RbDy2Ag3Te5 (Cmcm): calculated and measured properties

Volume
- calculated, r2SCAN+rVV10: 30.03 Å³/atom
- calculated, r²SCAN: 30.86 Å³/atom
- measured: 30.39 Å³/atom (293 K, diffraction)